Computed values

Crystal & Space group & Case & Functional & Remark & Result & lab value \\
\hline
BaAlGa$_{3}$O$_{7}$ & P6$_{3}$, hexagonal & - & DFT-r2SCAN & - & electron effective mass 0.35 mₑ & - \\
Rb$_{2}$SnZn$_{2}$Te$_{4}$ (010) & C2/m, monoclinic & 4.4 Å thick film & DFT-HSE06 & - & calculated lowest direct bandgap 2.148 eV & - \\
gamma-TiAl & P4/mmm & Hf substituting for Ti, 1 in 16 & r²SCAN+SOC & doubtful: it includes the strain energy of another functional's geometry & substitution energy 0.21 eV & - \\
D022 tantalum trialuminide & - & - & rev-vdW-DF2 & - & density of states within about 0.4 eV of the Fermi energy 0.188 states/eV per atom & - \\
LiHfRhPb & F$\bar{4}$3m, cubic & - & DFT-r2SCAN & - & V/N 17.0 Å3/atom & - \\
NbW$_{2}$MoTe$_{8}$ & P3m1, trigonal & Sc substitutional on W (site 1 of 2), 1 in every 6 substituted & DFT-HSE06 & - & density of states within about 0.4 eV of the Fermi energy 0.340 states/eV per atom & - \\
lisiguangite (CuPtBiS$_{3}$) & - & - & DFT-r2SCAN & - & lattice parameter along the a axis 4.953 Å; b-axis length 7.753 Å; lattice constant c 12.64 Å & a = 4.925, b = 7.715, c = 12.838 Å (diffraction, on the paper's own axes) \\
TiCoP & Pnma, orthorhombic & - & PET-OMAD-S (machine-learned potential) & - & V/N 11.8 Å3/atom & - \\